Calculated properties

According to r²SCAN, SrGe₄O₉ in #5 has a compression modulus of 128 GPa.
According to r²SCAN, La₃Ag₂Zn₂Si₄ in #71 has a compression modulus of 85 GPa.
According to r2SCAN+U, BaNi₂F₆ in #62 has a compression modulus of 76 GPa.
According to r²SCAN, MnCo₂Al₄ in #123 has a compression modulus of 127 GPa.
According to r²SCAN, BaAg2SnS4 in I222 has a compression modulus of 38 GPa.
According to r²SCAN, Ta₂BN in #63 has a compression modulus of 327 GPa.
According to r2SCAN+rVV10, As4Se5 in P21 has a compression modulus of 12 GPa.
At the r²SCAN level, Ca₃Nb₂O₈ in #88 shows a compression modulus of 123 GPa.
At the r²SCAN level, IrAl₂Si₂ in #12 shows a compression modulus of 149 GPa.
According to r²SCAN, PtVO₄ in #109 has a compression modulus of 262 GPa.
At the r²SCAN level, Sc₂Cd₃In₃ in #47 shows a compression modulus of 70 GPa.
At the r2SCAN+D4 level, Bi₄Te₅S in #8 shows a compression modulus of 26 GPa.
According to r2SCAN+U, NiGeO₃ in #161 has a compression modulus of 222 GPa.
At the r²SCAN level, Zr4AlC3 in P63/mmc shows a compression modulus of 163 GPa.
At the r2SCAN+rVV10 level, Sc₄SiTe₃ in #13 shows a compression modulus of 69 GPa.
At the r2SCAN+rVV10 level, Sb₂OSe₂ in #12 shows a compression modulus of 30 GPa.
According to r²SCAN, NaZn2GaTe4 in I-4 has a compression modulus of 39 GPa.
According to r2SCAN+U, Mn₂TiO₄ in #62 has a compression modulus of 112 GPa.
At the r2SCAN+rVV10 level, Sr₂Ca₂As₂O in #139 shows a compression modulus of 59 GPa.
According to r²SCAN, BaPdGe2 in Pmmn has a compression modulus of 58 GPa.
According to r2SCAN+rVV10, Y₄Al₄O₁₁ in #1 has a compression modulus of 190 GPa.
At the r2SCAN+U level, Mg₂Sn₃O₈ in #186 shows a compression modulus of 132 GPa.
According to r²SCAN, SmTaN2 in P63/mmc has a compression modulus of 251 GPa.
At the r2SCAN+rVV10 level, In₂SnSe in #122 shows a compression modulus of 43 GPa.
Experiment gives SrWO4 (I41/a) a bulk modulus of 63 GPa (scheelite, powder, ADXRD in diamond-anvil cell). According to r2SCAN+U, scheelite SrWO4 in I41/a has a compression modulus of 74 GPa.
According to r²SCAN, Gd2W3O12 in Pbcn has a compression modulus of 34 GPa.
According to r²SCAN, Ba₂Lu₂O₅ in #46 has a compression modulus of 98 GPa.
At the r²SCAN level, Lu₃In₅O₁₂ in #230 shows a compression modulus of 147 GPa.
At the r²SCAN level, BiInO₄ in #14 shows a compression modulus of 152 GPa.
According to GGA-PBEsol, La₃CoGa₁₀ in #71 has a compression modulus of 81 GPa.
At the r²SCAN level, La₅As₄S in #87 shows a compression modulus of 73 GPa.
According to r2SCAN+U, NaSrVF₆ in #19 has a compression modulus of 38 GPa.